DFT results

compound  symmetry  system  theory  remark  ω_max(Γ) [cm-1]  measured
CdMnS2  P3m1  -  PET-OMat-S (machine-learned potential)  not the ground state; without LO-TO splitting  296  -
Ba2SbNbO6  P4/mmm  -  MACE-MPA-0 (machine-learned potential)  without LO-TO splitting  578  -
SiSSe  P3m1  on the lattice of GeSSe  PET-OMat-S+D3(BJ) (machine-learned potential)  without LO-TO splitting  481  -
SiAs2O7  P6_3/m  -  DFT-PBE  without LO-TO splitting  1036  -
NbRuCoAl  P4mm  -2.4% biaxial strain in the (001) plane  SevenNet-0 (machine-learned potential)  doubtful: it relaxed to a cell whose proportions differ from the given one's by over 8%; without LO-TO splitting  319  -
Ge5Si  P-3m1  -3% biaxial strain in (0001), no Poisson relaxation  DFT-r2SCAN  without LO-TO splitting  427  -
NiAs-type nickel bismuthide  -  +1% [0001] uniaxial strain  DFT-r2SCAN  without LO-TO splitting  201  -
ordered Hf0.5Zr0.5Se2  -  two-dimensional crystal  DFT (LDA)  without LO-TO splitting  248  -
ordered Hg0.5Zn0.5S  P3m1  -1.6% [0001] uniaxial strain  DFT-PBE  without LO-TO splitting  313  -
Y2Sc4InN7  I4mm  -  MACE-MPA-0+D3(BJ) (machine-learned potential)  without LO-TO splitting  621  -
Fe3PdNi2  C2/m  -  EAM (force field)  without LO-TO splitting  274  -
ordered GaTe0.5Se0.5  -  two-dimensional crystal, +1.5% uniaxial strain along the shortest lattice vector  DFT-PBE  without LO-TO splitting  282  -
PbZnZr2O6  P4/mmm  -  MACE-MPA-0 (machine-learned potential)  without LO-TO splitting  786  -
HgZn2O3  Cm  -  SevenNet-l3i5 (machine-learned potential)  without LO-TO splitting  521  -
2H-tungsten telluride  -  -  vdW-DF-C09  without LO-TO splitting  248  -
In2Te5  I4/m  +1.5% uniaxial strain along [001]  DFT-PBEsol  without LO-TO splitting  185  -
titanium orthosilicate  R-3m  -  SevenNet-l3i5 (machine-learned potential)  without LO-TO splitting  1133  -
ordered Sn0.5Ge0.5  P6_3/mmc  -  DFT (LDA)  without LO-TO splitting  138  -
gallium(II) selenide  -  two-dimensional crystal  DFT (LDA)  without LO-TO splitting  313  -
ordered Sn0.25Si0.75  P3m1  under 2 GPa  DFT-PBEsol  without LO-TO splitting  471  -
NbN  Fm-3m  -  DFT (LDA)  without LO-TO splitting  422  -
alpha-Hg3S2Cl2  -  under 4 GPa  DFT-PBE  without LO-TO splitting  308  -
nickel monoxide  -  two-dimensional crystal, biaxial in-plane strain ε = -2%  PET-OMat-S (machine-learned potential)  without LO-TO splitting  591  -
LaAl6  Pm-3m  -  DFT (LDA)  without LO-TO splitting  599  -
ordered Mg0.5Hg0.5Se  R3m  -  RPBE  without LO-TO splitting  251  -
AlCo  Pm-3m  using the SiCo cell parameters  DFT-PBEsol  without LO-TO splitting  388  -
tetragonal rutile stannic oxide  -  -  DFT-PBE  without LO-TO splitting  706  highest zone-centre phonon 779.2 cm⁻¹ (rutile, powder, Raman)
LuCrO3  R-3c  -  SevenNet-0 (machine-learned potential)  without LO-TO splitting  687  -
HfZrSi2O8  I-4m2  ε_biax = -3% in the (001) plane  MACE-MPA-0 (machine-learned potential)  without LO-TO splitting  1008  unstrained HfZrSi2O8 (alloy, I41/amd): highest zone-centre phonon 1014 cm⁻¹ (Raman spectroscopy)
NaSb3O9  P6/mmm  -  PET-OMAD-S (machine-learned potential)  without LO-TO splitting  780  -
wurtzite CuCl  P63mc  +1% biaxial strain in the (0001) plane  SevenNet-l3i5 (machine-learned potential)  without LO-TO splitting  232  unstrained CuCl (F-43m): highest zone-centre phonon 166 cm⁻¹ (4.2 K, inelastic neutron scattering)
LiVO2  R-3m  -2% uniaxial strain along [0001]  DFT-PBEsol  without LO-TO splitting  621  -